DFT results

GaSiP in R3m was studied in DFT (PBEsol), where its ΔE_f equals -0.25 eV/atom.
Cu2SiTe3 in Cm (Imm2 order) was studied in DFT (r2SCAN), where its calculated E_g equals 0.00 eV.
Ti2GaC in R3m (+2% uniaxial strain along [1-100]) was studied in DFT (r2SCAN), where its lattice parameter a equals 3.102 Å, its cell length c equals 20.12 Å, its calculated density equals 5.335 g cm⁻³, its average distance from each atom to its closest neighbor equals 2.285 Å, its min. Ti–1NN distance equals 2.092 Å and its largest Ti–ligand distance in the first coordination shell equals 2.146 Å.
Within DFT (r2SCAN), Cd6SnS3Se4 in Cm (+2% biaxial strain in the (001) plane, other dimensions held) is found to have a strain-induced change in total energy of 7.533 meV/atom and an average in-plane stress (tensile positive) of 2.870 GPa.
ZrTeSe in P1 (P1 order with 58% unlike pairs) was studied in BLYP (remark: doubtful: it includes the strain energy of another functional's geometry), where its relative energy E_rel (reference: Cm ordering) equals -29.10 meV/atom.
Within MACE-MPA-0 (machine-learned potential), ScAu2Sn in R-3m is found to have a Voigt-Reuss-Hill Poisson ratio ν_VRH of 0.441.
Within r²SCAN+rVV10, C6H4F8N2O6 in P-1 (+1.6% biaxial strain in the (100) plane) is found to have an average volume per atom of 10.4 A^3/atom. In the lab, unstrained C6H4F8N2O6 (P-1) shows a volume of 11.69 Å³/atom (293 K, diffraction).
Within hybrid DFT (HSE06), Ni2Y2O7 in Fd-3m is found to have a Voigt-Reuss-Hill Poisson ratio ν_VRH of 0.254, a longitudinal acoustic velocity (polycrystalline average) of 8.104 km s⁻¹, a polycrystalline shear wave velocity of 4.654 km s⁻¹ and an elastic Debye temperature θ_D of 701.2 K.
NbAlN in P4/nmm was studied in MACE-MPA-0 (machine-learned potential), where its average volume per atom equals 12.3 A^3/atom.
Within PET-OMAD-S (machine-learned potential), Ti3C2As in P63/mmc is found to have an average volume per atom of 11.9 A^3/atom.
Within DFT (r2SCAN), Cu4CoZr in F-43m is found to have a density of states within about 0.2 eV of the Fermi energy of 0.594 states/eV per atom, a DOS spin polarization near E_F of -27.51 % and a largest on-site spin moment of 1.790 Bohr magnetons.
Within rVV10, Kr in Im-3m is found to have a calculated minimum direct band gap of 6.755 eV. In experiments on Kr (solid, Fm-3m), the band gap is 11.6 eV (single crystal).
AlCsAsH in P3m1 (+2.4% biaxial strain in the (0001) plane) was studied in DFT (PBEsol), where its hole effective mass (harmonic mean over directions) equals 1.698 mₑ, its strain-induced change in total energy equals 7.358 meV/atom and its average in-plane stress (tensile positive) equals 1.979 GPa.
Within r²SCAN+SOC, Ba2Pd4AuSb3 in P-4m2 is found to have an average volume per atom of 23.9 A^3/atom.
Within DFT (r2SCAN), InAsS2 in R-3m is found to have a calculated density of 4.498 g cm⁻³, an average distance from each atom to its closest neighbor of 2.504 Å, a lattice parameter a of 3.696 Å, a cell length c of 23.77 Å and an avg. NN distance at the As site (2 neighbors) of 2.471 Å.
Within SCAN, NiGe in P63/mmc (remark: doubtful: it includes the strain energy of another functional's geometry) is found to have an energy relative to the P213 phase of -147.7 meV/atom.
PdCo2Pt5Ni2 in P2/m (-1% uniaxial strain along [100]) was studied in DFT (PBEsol), where its average volume per atom equals 13.3 A^3/atom.
Within AM05, Hf3Pt in Cmcm is found to have a density of states within about 0.2 eV of the Fermi energy of 1.159 states/eV per atom.
Within MACE-MPA-0 (machine-learned potential), InAlIr2 in P-3m1 is found to have a lowest zone-center optical phonon frequency (negative if imaginary) of 55.50 1/cm.
Cr4N in Pm-3m was studied in DFT-LDA (remark: doubtful: it includes the strain energy of another functional's geometry), where its ΔE_f equals -0.24 eV/atom.
Within DFT (r2SCAN), V2C in P-3m1 (on the lattice of Ta2C) (remark: without LO-TO splitting) is found to have a highest optical phonon frequency at Γ of 588 1/cm.
Within PET-OMat-S (machine-learned potential), Pt5La2Si2 in P4/mmm is found to have a modulus of rigidity (Hill average) of 26.45 GPa, an isotropic Young's modulus in the Voigt–Reuss–Hill (VRH) scheme of 74.10 GPa, an elastic tensor component C11 of 168.6 GPa, an elastic tensor component C12 of 75.03 GPa, an elastic tensor component C13 of 117.5 GPa and an elastic tensor component C33 of 193.1 GPa.
CaBaAsBr in R-3m was studied in DFT (r2SCAN), where its effective mass of electrons equals 0.69 mₑ.
Zn10Au3AgMg2 in Cm was studied in hybrid DFT (HSE06), where its density of states within about 0.4 eV of the Fermi energy equals 0.234 states/eV per atom.